HSEsol predicts that MgZn2P2 (space group I41/acd) has a theoretical smallest valence-to-conduction band separation at the same k-point of 1.79 eV, a D_calc of 3.78 g/cc and an energy above the convex hull of competing phases of 45 meV/atom. r²SCAN+rVV10 predicts that anti-CdCl2-type cesium oxide (space group R-3m, #166) has a theoretical smallest valence-to-conduction band separation at the same k-point of 2.19 eV. In experiments on it, the smallest direct gap is 2.2 eV (powder, 4.2 K, optical absorption). rev-vdW-DF2 gives S2O3Cl4 (space group P1, #1) a theoretical smallest valence-to-conduction band separation at the same k-point of 2.31 eV. DFT-HSE06 gives Y2S3 (space group Pnma) a theoretical smallest valence-to-conduction band separation at the same k-point of 1.41 eV. In experiments on Y2S3 (monoclinic, P21/m), the band gap is 2.58 eV. DFT-r2SCAN gives lithium magnesium silver carbide (LiMgAgC4) (space group C2, #5) a theoretical smallest valence-to-conduction band separation at the same k-point of 3.58 eV. DFT-HSE06 predicts that Cs6PtSeI2 (space group P4mm) has a theoretical smallest valence-to-conduction band separation at the same k-point of 2.50 eV. DFT-HSE06 predicts that LiLaSi2S6 (space group P1, #1) has a theoretical smallest valence-to-conduction band separation at the same k-point of 3.39 eV. DFT-HSE06 gives Na4SiO4 (space group P-421c) a theoretical smallest valence-to-conduction band separation at the same k-point of 5.10 eV. DFT-HSE06 gives LiTaS2 (space group R3m) a theoretical smallest valence-to-conduction band separation at the same k-point of 2.20 eV. DFT-r2SCAN gives BaThF6 (space group Cm) a theoretical smallest valence-to-conduction band separation at the same k-point of 6.78 eV. r²SCAN+rVV10 gives indium selenoiodide (InSeI) (space group P3m1, #156) a theoretical smallest valence-to-conduction band separation at the same k-point of 0.55 eV. DFT-HSE06 predicts that tetragonal SrTiO3 (space group I4/mcm) has a theoretical smallest valence-to-conduction band separation at the same k-point of 3.41 eV and a D_calc of 5.16 g/cc. Measurements on it find a band gap of 3.26 eV (perovskite, single crystal, 3 K, optical absorption). Measurements on SrTiO3 (isometric, Pm-3m) find a density of 5.13 g/cm³ (single crystal). DFT-r2SCAN predicts that LuOCl (space group Amm2) has a theoretical smallest valence-to-conduction band separation at the same k-point of 5.03 eV. r²SCAN+rVV10 predicts that indium sulfide bromide (InSBr) (space group P3m1, #156) has a theoretical smallest valence-to-conduction band separation at the same k-point of 2.73 eV. r²SCAN+rVV10 gives BaVN2I (space group C222_1, #20) a theoretical smallest valence-to-conduction band separation at the same k-point of 1.04 eV. r²SCAN+rVV10 predicts that Tl3Hg2ScO3 (space group P21/m) has a theoretical smallest valence-to-conduction band separation at the same k-point of 0.89 eV.